## MgHgCd2Te4 (C2)
r2SCAN, of the electrons alone, at long wavelengths results
n_max − n_min: 0.854
n: 2.949

## GaTh2N2 (gallium thorium nitride) (P4/nmm)
r2SCAN+rVV10 results
theoretical density: 10.38 g/cm^3
formation energy ΔEcp relative to the most competing phases: 179 meV atom⁻¹
atomization energy per atom: 6.44 eV/atom
density of states at the Fermi level: 0.47 per eV per atom

## tetradymite-type Sb2Te2Se (R-3m)
vdW-DF3-opt2 results
cell volume per atom: 31 Å^3/atom
measured: volume 30.32 Å³/atom (302 K, diffraction)

## SrNi2As2 (strontium nickel arsenide) (I4/mmm)
DFT-PBEsol results
net magnetization: 0.0 μB per atom